| formula | symmetry | system | measured | theory | remark | result |
|---|---|---|---|---|---|---|
| MgAu2S4 | I41/a | - | - | PBEsol0 | - | volume 18.7 Å3/atom |
| ordered Hf₀.₅Zr₂.₅N | C2 | - | - | DFT (r2SCAN) | - | volume 18.2 Å3/atom |
| zirconium vanadium silicide Zr₂VSi₂ | P4/mbm | - | - | DFT (r2SCAN) | - | formation energy per atom -0.81 eV per atom |
| GaInSb2Te6 | Imm2 | - | - | DFT (PBEsol) | - | formation energy per atom -0.10 eV per atom |
| MgAs2 | I4122 | - | - | DFT (r2SCAN) | - | m_e* 0.16 m_e |
| NaBa₂SbO | P4/mmm | - | - | MACE-MPA-0+D3(BJ) (machine-learned potential) | without LO-TO splitting | highest-frequency Γ mode without LO–TO splitting 232 1/cm |
| LiNbO3-type MgTiO3 | R3c | - | MgTiO3 (R-3): band gap = 3.7 eV (298 K) | PBEsol+U | - | calculated direct band gap 3.886 eV |
| Mn₂FeIn intermetallic | F4̄3m | - | - | r2SCAN+rVV10 | not the ground state | net magnetic moment μ 2.52 μB per atom |
| ScInS2 | R3m | -3.6% biaxial strain in the (0001) plane | - | BLYP | - | calculated VBM–CBM gap 0.44 eV |
| lead mercury zinc sulfide PbHg₂ZnS₄ | I4̄2m | - | - | DFT (r2SCAN) | - | m_e* 0.32 m_e |
| Tl₂PdF₃Br | Amm2 | - | - | r2SCAN+SOC | - | volume 22.0 Å3/atom |
| scandium silicide Sc₂Si₃ | Imm2 | - | - | HISS+SOC | - | volume 17.9 Å3/atom |
| Nb₂Ru₃Co intermetallic | R3̄m | - | - | WC | - | density of states within about 0.2 eV of the Fermi energy 1.213 states/eV per atom |
| Ca2Al3Ge | P-6m2 | - | - | hybrid DFT (HSE06) | doubtful: it includes the strain energy of another functional's geometry | formation energy per atom -0.33 eV per atom |
| Rb₅CuSbAs | R3m | at the lattice parameters of Cs₅CuSbAs | - | ωB97X | - | calculated direct band gap 4.511 eV |
| AuPS₂ | Pm | - | - | DD-r2SCANH | - | calculated direct band gap 1.972 eV |
| HfZrTaCu intermetallic | I4/mmm | - | - | rev-vdW-DF2 | doubtful: it includes the strain energy of another functional's geometry | mixing energy relative to HfZr₂Cu and HfTa₂Cu in the P4/mmm structure 35.59 meV/atom |
| calcium cadmium zinc telluride CaCd₂ZnTe₄ | R3m | - | - | SCAN+rVV10 | - | formation energy per atom -0.66 eV per atom |
| LaZnAuAg intermetallic | R3m | - | - | DFT (r2SCAN) | - | basal-plane ρ_e-ph at room temperature 38.49 uOhm cm; phonon-induced electrical resistivity in the c direction at room temperature 120.9 uOhm cm; electron-phonon interaction constant lambda 0.909; mean free path l_e of conduction electrons at room temperature 2.651 nm |
| tin cobalt germanide SnCo₃Ge₂ | P6/mmm | - | - | MACE-MPA-0 (machine-learned potential) | - | min. optical phonon freq. at Γ (imag. as negative) 78.18 1/cm |
| lanthanum nickel ruthenium silicide LaNiRuSi₂ | I4̄m2 | - | - | DFT (PBEsol) | without LO-TO splitting | highest-frequency Γ mode without LO–TO splitting 394 1/cm |
| nickel silicide NiSi₂ | P4/mmm | - | NiSi2 (C1, Fm-3m): density = 4.859 g/cm³ (X-ray) | DFT (r2SCAN) | - | ρ_calc 4.896 g cm⁻³; mean nearest-neighbour distance 2.359 angstrom; unit-cell edge length a 2.750 angstrom; cell parameter along the c axis 5.151 angstrom; mean distance between the nickel site and the 8 closest atoms 2.400 angstrom |
| ordered SrW₀.₅Mo₀.₅O₄ | I4̄ | - | - | hybrid DFT (HSE06) | - | formation energy per atom -2.63 eV per atom |
| iron tin silicide Fe₉Sn₂Si | Immm | - | - | MACE-MPA-0 (machine-learned potential) | - | v_t (polycrystal) 2.656 km/s; Debye temperature Θ_D from the average sound velocity 379.2 K |
| Nb₁₀SnPb intermetallic | C2/m | - | - | DFT (r2SCAN) | - | density of states within about 0.4 eV of the Fermi energy 0.781 states/eV per atom |
| CaPd2SiAs | Fmm2 | - | - | HISS | - | calculated VBM–CBM gap 0.00 eV |
| Zr₂Pd intermetallic | Fmmm | - | Zr2Pd (I4/mmm): volume = 19.87 Å³/atom (diffraction) | optB88-vdW | - | volume 20.1 Å3/atom |
| cadmium lanthanum sulfide Cd₂LaS₃ | P3̄m1 | - | - | LDA (VWN) | - | density of states within about 0.2 eV of the Fermi energy 0.430 states/eV per atom |
| Ca₄Po₃S | Pm3̄m | - | - | DFT (PBEsol) | - | min. optical phonon freq. at Γ (imag. as negative) -81.84 1/cm; average ε_∞ 7.289; direction-averaged n(0) 2.700; extraordinary minus ordinary refractive index 0.000 |
| Cd₇SeTe₆ | R3m | - | - | DFT (r2SCAN) | - | min. optical phonon freq. at Γ (imag. as negative) 16.74 1/cm; directionally averaged lattice thermal conductivity κ_L at room temperature 4.354 W/m-K; κ_lat ⊥ c at room temperature 4.374 W/m-K; κ_L along the c axis at room temperature 4.313 W/m-K; isotopically pure lattice thermal conductivity κ_pure at room temperature, averaged over x, y and z 4.413 W/m-K |
| Ga₂AlP₂As | I4̄m2 | - | - | PBEsol on HSE06 bands + SOC | - | μ_n (directional avg., T = 300 K) 315.6 cm²/(V s); basal-plane component of the electron mobility tensor at room temperature 283.8 cm²/(V s); mobility of electrons parallel to the c axis at room temperature 379.1 cm²/(V s); directionally averaged hole mobility at room temperature 294.6 cm²/(V s); basal-plane hole mobility at room temperature 322.7 cm²/(V s); hole mobility along the c axis at room temperature 238.2 cm²/(V s) |
| MgWRh₂ intermetallic | P4/mmm | - | - | r2SCAN+SOC | - | density of states within about 0.2 eV of the Fermi energy 0.586 states/eV per atom; average electron speed at the Fermi level 5.418 10⁵ m/s |